## Ga3YCa in Cmcm, orthorhombic
r²SCAN results
plasma frequency: 3.40 eV
rms Fermi velocity: 4.96 ×10⁵ m/s
resistivity times mean free path: 22.3 ×10⁻¹⁶ Ω m²
lowest plasma frequency: 1.89 eV
highest plasma frequency: 4.01 eV
resistivity times mean free path along best axis: 16.7 ×10⁻¹⁶ Ω m²

## PtIr2Fe3 in P4/mmm, tetragonal
r2SCAN + spin-orbit coupling results
magnetic anisotropy constant: -12.6 MJ/m³
magnetic anisotropy energy: -2.1 meV per magnetic atom

## HfZn2F8 in C2/m, monoclinic
r²SCAN results
bulk modulus: 74 GPa

## Pb9Cl2O8F16 in R-3, rhombohedral
r2SCAN+rVV10 results
volume: 16 Å³ per atom
experiment: volume 16.84 Å³/atom (150 K, diffraction)

## NpBaNa2Cl8 in P2/m, monoclinic
r2SCAN+rVV10 results
electron density of states mass: 9.3 m_e
effective density of conduction states at 300 K: 7.1e+20 per cm³
distance to the next conduction band of its spin: 0.00 eV
distance to the conduction bottom of the other spin: 0.55 eV
hole mass: 1.5 m_e
hole density of states mass: 3.7 m_e

## Cr2CoRu in Pmmm
r²SCAN results
colour CIELAB (L*): 82
colour CIELAB (a*): 0.00
colour CIELAB (b*): 0.00
colour CIELAB (C*): 0.00

## Y2CeK3Se6 in C2/m, monoclinic
r2SCAN+rVV10 results
theoretical least direct gap: 0.92 eV

## In2Pt8Pd in Immm, orthorhombic
r²SCAN results
reflectance (450 nm): 61 %
reflectance (550 nm): 66 %
reflectance (633 nm): 68 %
reflectance (650 nm): 68 %

## YPb2RbF8 in Pmmm, orthorhombic
r2SCAN shifted to the HSE06 gap results
onset of direct absorption at 1 per μm: 6.21 eV
theoretical onset above band gap: 0.52 eV
onset of direct absorption at 10 per μm: 6.44 eV
direct absorption at 589 nm: 0.00 per μm
efficiency of an ideal solar cell 0.5 μm thick by direct absorption: 0.0 %

## CuLa in Pm-3m, cubic
r²SCAN results
mean Bader charge (La): 1.21 e
mean Bader charge (Cu): -1.21 e

## Au3HfMg2 in P4/mmm, tetragonal
r²SCAN results
states at the Fermi level: 0.40 per eV per atom

## InIr2Sr8 in C2/m, monoclinic
r²SCAN results
net moment: 0.1 μB per atom

## Sn3MgSc in Pbcm, orthorhombic
r²SCAN results
nearest neighbours (Sn–Sn): 2.98 Å
nearest neighbours (Mg–Sn): 3.00 Å
nearest neighbours (Sc–Sn): 3.03 Å

## Al9Pd2Sr3 in Immm, orthorhombic
r²SCAN results
field gradient Vzz (Pd): 4.33 ×10²¹ V/m²
field gradient's asymmetry (Pd): 0.44
quadrupole coupling size (Pd): 69.1 MHz
highest NQR line (Pd): 20.0 MHz

## C14H19ClO in P21/m, monoclinic
HSE results
theoretical band gap: 4.2 eV

## RhNiBi2O8 in P2/m, monoclinic
r2SCAN+U results
mean Bader charge (Bi): 2.57 e
mean Bader charge (Ni): 1.42 e
mean Bader charge (Rh): 1.74 e
mean Bader charge (O): -1.04 e